Calculated properties

Q: What does DFT-LDA give for the (10-10) surface of Sc3NiGa3Ge2 (P-62m) (22.9 Å film)?
A: The density of states within about 0.2 eV of the Fermi energy is 0.459 states/eV per atom.

Q: What does SevenNet-0 (machine-learned potential) give for Cu1 Zn1 (Fd$\bar{3}$m, No. 227)?
A: The average volume per atom is 13.1 A^3/atom.
In experiments on Cu1 Zn1 (Pm-3m), the volume is 12.77 Å³/atom (diffraction).

Q: What does HSE12s+SOC give for a nanosheet of Re1 S6 Ta1 W1 (Cm, No. 8) (3 layers thick) (remark: doubtful)?
A: The EA is 4.48 eV.

Task: estimate the r2SCAN meta-GGA result for GaSiSn2Bi2 (Pm).
Answer: density of states within about 0.4 eV of the Fermi energy 0.432 states/eV per atom, polycrystalline shear modulus in the Voigt-Reuss-Hill approximation 9.53 GPa, modulus of elasticity (Hill average) 25.60 GPa, Poisson's ratio from the Hill-averaged bulk and shear moduli 0.343, longitudinal acoustic velocity (polycrystalline average) 2.261 km/s and polycrystalline shear wave velocity 1.106 km/s

Q: What does GGA-PBEsol give for the (1 1 0) thortveitite-type erbium disilicate surface (5.3 Å thick film)?
A: The net magnetization is 0.55 Bohr magnetons per atom.

Task: estimate the r2SCAN meta-GGA result for Al1 Fe4 In1 Ti6 (I4/mmm, No. 139).
Answer: formation energy from the elements -0.21 eV atom⁻¹

Task: estimate the GGA-PBEsol result for a substitutional lutetium impurity at the gadolinium site (LuGd) (site 1 of 2) in C-type gadolinium oxide (on 1 of 16 sublattice sites).
Answer: theoretical largest E$_g$ near the Fermi energy 2.813 eV and theoretical energy gap between occupied and unoccupied states 2.813 eV
Experiment gives undoped Gd2O3 (cubic, Ia-3) a band gap of 5.4 eV.

Q: What does LAK give for Ag2 Al1 Ga1 O8 Zn4 (Amm2, No. 38) (remark: doubtful: it includes the strain energy of another functional's geometry)?
A: The formation energy from the elements is -1.78 eV atom⁻¹.

Q: What does r2SCAN meta-GGA give for a substitutional nitrogen impurity at the oxygen site (NO) (site 2 of 4) in O4 Sc2 Zn1 (R3m, No. 160) (on 1 of 16 sublattice sites)?
A: The substitution energy E$_{sub}$ is 5.73 eV.

Task: estimate the r²SCAN+D3(BJ) result for Sb substituting for Sn in HfSnS4 (C2/m) (1 in 6).
Answer: length of lattice vector a 12.09 Å, b-axis length 3.632 Å, c-axis length 6.399 Å, average of the 6 shortest interatomic distances from the doping site 2.571 Å and relative variation of the volume per atom 0.084 %

Q: What does HSE06 hybrid DFT give for Ga1 Ge2 Hf3 Ir3 (P$\bar{6}$2m, No. 189) (remark: doubtful: it includes the strain energy of another functional's geometry)?
A: The formation energy from the elements is -1.01 eV atom⁻¹.

Task: estimate the GGA-PBEsol result for Fe1 La1 Ru1 Si2 (I$\bar{4}$m2, No. 119).
Answer: density of states within about 0.2 eV of the Fermi energy 0.588 states/eV per atom, polycrystalline shear modulus in the Voigt-Reuss-Hill approximation 74.24 GPa, modulus of elasticity (Hill average) 187.4 GPa, elastic constant C$_{11}$ 237.1 GPa, elastic constant C$_{12}$ 119.3 GPa and elastic constant C$_{13}$ 82.69 GPa

Q: What does HSE06 hybrid DFT give for Co1 Fe1 Pt6 (Fm$\bar{3}$m, No. 225)?
A: The elastic constant C$_{44}$ is 131.2 GPa, the maximum local spin moment is 3.791 μB, the Poisson's ratio from the Hill-averaged bulk and shear moduli is 0.325, the longitudinal acoustic velocity (polycrystalline average) is 4.452 km/s, the polycrystalline shear wave velocity is 2.269 km/s and the elastic-constant Debye temperature T$_D$ is 309.1 K.

Task: estimate the r²SCAN+D3(BJ)+SOC result for a neutral interstitial nitrogen atom (N$_{i}$) in Pd3 Pt1 Si4 Sr2 (C222, No. 21) (30-atom cell, chemical potentials of the pure elements) (remark: doubtful: it includes the strain energy of another functional's geometry).
Answer: E$_{form}$ -0.16 eV

Q: What does GGA-PBEsol give for Ge substituting for As (site 4 of 4) in Al7P3As4 (P1) (1 in 8) (remark: doubtful)?
A: The substitution energy E$_{sub}$ is 1.80 eV.

Task: estimate the GGA-PBEsol result for a substitutional phosphorus impurity at the oxygen site (P$_{O}$) (site 3 of 3) in Hf3 O8 V1 (C2/m, No. 12) (on 1 of 32 sublattice sites).
Answer: density of states within about 0.4 eV of the Fermi energy 0.257 states/eV per atom, degree of spin polarisation around E$_F$ 87.40 %, total magnetization of the cell 3 μB and maximum local spin moment 0.869 μB

Q: What does r2SCAN meta-GGA give for a neutral interstitial boron atom (B$_{i}$) in O7 Sr3 Ta2 (I4/mmm, No. 139) (24 atoms/cell)?
A: The greatest distance moved by any host atom is 1.736 Å.

Task: estimate the TASK result for Cu2SiSe3 (Cc).
Answer: theoretical energy band gap 1.19 eV

Task: estimate the DFT-LDA result for Cs2 Fe1 H4 (I4/mmm, No. 139).
Answer: net magnetization 0.29 Bohr magnetons per atom

Q: What does MACE-MPA-0 (machine-learned potential) give for Nb1 Ni1 Si2 (P4/nmm, No. 129)?
A: The polycrystalline shear modulus in the Voigt-Reuss-Hill approximation is 101.4 GPa, the modulus of elasticity (Hill average) is 254.9 GPa, the elastic constant C$_{11}$ is 286.6 GPa, the elastic constant C$_{12}$ is 162.4 GPa, the elastic constant C$_{13}$ is 117.5 GPa and the elastic constant C$_{33}$ is 231.6 GPa.

Task: estimate the GGA-PBEsol result for Ca1 Ga2 Pt1 (Cmcm, No. 63).
Answer: average volume per atom 18.6 A^3/atom

Q: What does HSE06 hybrid DFT give for Cu substituting for Au in LaAu2Ge2 (I4/mmm) (1 in 10)?
A: The substitution energy E$_{sub}$ is 0.03 eV.

Q: What does r²SCAN+SOC give for a neutral Y vacancy (4-fold site) in Y3Al2 (P4/mbm) (30-atom cell)?
A: The density of states within about 0.4 eV of the Fermi energy is 1.030 states/eV per atom.

Task: estimate the GGA-PBEsol result for the (1 1 0) Co2 Fe3 Ni3 surface (P4mm, No. 99) (8.6 Å thick film).
Answer: specific surface energy 2.73 J m⁻²